First-principles data

Within r2SCAN+rVV10, Fm-3m Pt(111) on P-3m1 HfS2(0001) (remark: this method failed a lab check: work of separation) is found to have a work of separation of 0.935 J/m².
Within r2SCAN+rVV10, a tetragonal CrO₂(100)/3C-Ag(100) junction is found to have a work of separation of 1.55 J/m², a shortest distance across of 2.18 Å and a contact potential of 2.14 eV.
Within r2SCAN+rVV10, a cubic PbTiO₃(110)/rhombohedral RbLaO₂(10-14) junction is found to have a work of separation of 0.942 J/m², a shortest distance across of 2.23 Å and an interface dipole of 1.74 eV.
Within r2SCAN, the Ni₃Si–Si(110) interface is found to have an interface energy of 0.649 J/m².
ZnGa2GeP4 (I-42m) was studied in r2SCAN, where its volume equals 20.1 Å³/atom.
Within r2SCAN+rVV10, a cubic BaNbO₃(111)/α-GaF₃(0001) junction, lattice match 2 (remark: this method failed a lab check: work of separation) is found to have a work of separation of 3.60 J/m².
a face-centered cubic Al(110)/cubic YMg(110) junction, lattice match 2 was studied in r2SCAN+rVV10, where its work of separation equals 2.16 J/m², its shortest distance across equals 2.77 Å and its contact potential equals 0.483 eV.
Ta₂Cr₃Ge (P6₃/mmc, hexagonal) was studied in r2SCAN, where its net moment equals 0.00 μB/atom.
Within r2SCAN+rVV10, Fm-3m Pd(100) on Pm-3m PrHg(100), fit 3 is found to have a work of separation of 4.32 J/m², a shortest distance across of 2.88 Å and a contact potential of 1.99 eV.
Within r2SCAN, the Al–CdSe(0001) interface is found to have an interface energy of 0.312 J/m².
Within HSE06+SOC, the junction between InₓGa₁₋ₓAs (x = 0.25) and In₀.₃₁₂₅Al₀.₄₃₇₅Ga₀.₂₅As grown on In₀.₂₅Ga₀.₇₅As(001) is found to have an electron barrier from the first layer into the second of 0.378 eV, a hole barrier from the first layer into the second of 0.220 eV, a calculated first layer's gap of 0.883 eV and a calculated second layer's gap of 1.48 eV.
Within r2SCAN+rVV10, P63mc BeO(10-10) on Pnma GeSe(100) is found to have a work of separation of 0.419 J/m², a shortest distance across of 2.82 Å and an interface dipole of 0.150 eV.
P4/nmm BiOBr(001) on Cmcm Sr2Ta2O7(010) was studied in r2SCAN+rVV10, where its work of separation equals 0.360 J/m², its shortest distance across equals 3.21 Å and its interface dipole equals -0.144 eV.
the tetragonal BaTiO₃(100)/orthorhombic SrSnO₃(010) heterojunction was studied in r2SCAN+rVV10 with HSE06 band edges, where its valence offset (film less substrate) equals 0.606 eV and its conduction offset (film less substrate) equals 0.317 eV.
a hexagonal Ru(10-11)/grossite CaAl₄O₇(110) junction, lattice match 2 was studied in r2SCAN+rVV10 (remark: this method failed a lab check: work of separation), where its work of separation equals 1.80 J/m².
a NaCl-type LiI(100)/cubic ScAuSn(100) junction was studied in r2SCAN+rVV10, where its work of separation equals 0.381 J/m², its shortest distance across equals 2.76 Å and its interface dipole equals -0.862 eV.
Experimentally, YRh (Pm-3m) has a volume of 19.77 Å³/atom (diffraction). Within r2SCAN, B2 YRh (Pm-3m, cubic) is found to have a volume of 19.9 Å³/atom.
Within r2SCAN, without spin-orbit coupling, averaged at 300 K, over all directions, Tl₂Ge₂O₇ (P2₁/c, monoclinic) is found to have a mean hole mass of 2.49 mₑ.
Within r2SCAN, Y₂O₂(O₂) (P3₁21, trigonal) is found to have a density of 5.21 g/cm³, an energy above competing phases of 1 meV/atom and a cohesive energy of 6.50 eV/atom.
TaWGaC (P6₃mc, hexagonal) was studied in r2SCAN, where its shear modulus equals 107 GPa and its Young's modulus equals 276 GPa.
the orthorhombic ZnCl₂(110)/wurtzite-stannite Cu₂CdSiS₄(110) heterojunction, lattice match 2 was studied in r2SCAN+rVV10 with HSE06 band edges, where its valence offset (film less substrate) equals -2.78 eV and its conduction offset (film less substrate) equals 0.434 eV.
Within r2SCAN+rVV10, Fd-3m TiW(100) [bcc (100)] on P42/mnm MgTa2O6(100) (remark: this method failed a lab check: work of separation) is found to have a work of separation of 2.09 J/m².
Within a dielectric-dependent hybrid+SOC, the junction between KₓAg₁₋ₓNbO₃ (x = 0.5) and CaSnO₃ grown on SrTiO₃(001) (remark: this method failed a lab check: barrier for electrons) is found to have an electron barrier from the first layer into the second of 1.37 eV.
Mg₂Zn₂InNS₄(0001) (P3m1, trigonal) was studied in r2SCAN, where its surface energy equals 1.38 J/m2.